{"formula": "AlGaZnZr", "sg": "Pmmm, No. 47", "xc": "DFT (r2SCAN)", "superconducting temperature at other mu star (0.10) [K]": 0.00, "superconducting temperature at other mu star (0.16) [K]": 0.00}
{"formula": "TiSc₃Ag₃S₈", "sg": "R3̄m, No. 166", "case": "n-type conduction", "xc": "HSE06+SOC", "Seebeck coefficient at 300 K (doping 1e+18 per cm³) [μV/K]": -705, "Seebeck coefficient at 300 K (doping 1e+19 per cm³) [μV/K]": -507, "Seebeck coefficient at 300 K (doping 1e+20 per cm³) [μV/K]": -313, "Seebeck coefficient at 300 K (doping 1e+21 per cm³) [μV/K]": -133}
{"formula": "Hf₂Sr₂BaO₇", "sg": "I4/mmm, No. 139", "xc": "DFT (r2SCAN)", "formation energy [eV/atom]": -3.53}
{"formula": "ZnCN₂", "sg": "I4̄2d, No. 122", "case": "T/K = 600", "xc": "DFT (r2SCAN)", "frequency below which heat is carried (50%) [cm-1]": 54, "frequency below which heat is carried (90%) [cm-1]": 125}
{"formula": "CoLa₂Ba₂Te₂O₁₂", "sg": "R3̄, No. 148", "xc": "r2SCAN+U", "sizes of spin moments (with spin-orbit coupling, Co) [μB]": 2.62}
{"formula": "MnCrF5", "sg": "C2/c", "case": "at 300 K", "xc": "r2SCAN+U", "lattice thermal conductivity (a) [W/(m K)]": 2.6, "lattice thermal conductivity (b) [W/(m K)]": 1.3, "lattice thermal conductivity (c) [W/(m K)]": 2.1}
{"formula": "IrBaSbO₆", "sg": "P312, No. 149", "xc": "DFT (r2SCAN)", "rms displacement at 298 K (Ba, c) [Å]": 0.080, "rms displacement at 298 K (Ba, perpendicular to c) [Å]": 0.104, "rms displacement at 298 K (Ir, c) [Å]": 0.078, "rms displacement at 298 K (Ir, perpendicular to c) [Å]": 0.065, "rms displacement at 298 K (Sb, c) [Å]": 0.085, "rms displacement at 298 K (Sb, perpendicular to c) [Å]": 0.067}
{"formula": "SrPt4Ge12", "sg": "Im-3", "observed": "electron–phonon coupling constant = 0.71 (polycrystal, by McMillan's formula, McMillan formula from Tc and calorimetric Debye temperature)", "xc": "PBEsol+SOC", "plasma energy [eV]": 3.2, "root mean square Fermi speed [×10⁶ m/s]": 0.40, "states of both spins at Fermi level [per eV per atom]": 0.47, "electron phonon coupling lambda": 0.83, "transport electron phonon coupling": 0.82, "phonon energy below which half of the transport coupling lies [meV]": 12}